Benchmark for C3H8N2O6Zn (P212121)

Volume. Calculations give 9.85 Å³/atom with r2SCAN+rVV10. In the lab it is 10.02 Å³/atom (120 K, diffraction).